Computed values

When the rubidium silver yttrium chloride RbAg₂YCl₆ (R-3) is calculated with r2SCAN+SOC, the formation enthalpy is -1.78 eV per atom.
We ran DFT-HSE06 on ordered MoS₀.₅SeTe₀.₅ (P3m1) (remark: doubtful: it includes the strain energy of another functional's geometry) and found that its formation enthalpy is -0.40 eV per atom.
When Mg₃HfZr₂Ir₃In₃ (Imm2) is calculated with DFT-r2SCAN, the formation enthalpy is -0.56 eV per atom.
We ran PET-OMat-S (machine-learned potential) on B4N3P (P3m1) and found that its formation enthalpy is -0.65 eV per atom.
When the nickel platinum arsenide NiPtAs₄ (P2₁/c) is calculated with DFT-r2SCAN, the formation enthalpy is -0.42 eV per atom.
When Sr2ScO4 (I4/mmm) is calculated with DFT (LDA), the formation enthalpy is -3.16 eV per atom.
When Cs3K2AuSb2 (R-3m) is calculated with PET-MAD-S 1.6+D3(BJ) (machine-learned potential), the formation enthalpy is -0.64 eV per atom.
When C15 MgZn₂ (Fd-3m) is calculated with optB86b-vdW, the formation enthalpy is -0.13 eV per atom. Experimentally, MgZn2 (P63/mmc) has a formation enthalpy of -32.7 kJ/mol, or -0.113 eV/atom (298 K, tin solution calorimetry).
When the zinc lead telluride Zn₃PbTe₄ (P-43m) is calculated with DFT-PBEsol, the formation enthalpy is -0.24 eV per atom.
We ran DFT-PBEsol on the cadmium lead sulfide Cd₂PbS₃ (P6₃mc) and found that its formation enthalpy is -0.51 eV per atom.
We ran optB88-vdW on Li₂MgSiSe₃S (P1) and found that its formation enthalpy is -1.15 eV per atom.
When Pb₅C₄Ge (Cm) is calculated with DFT-r2SCAN, the formation enthalpy is 1.21 eV per atom.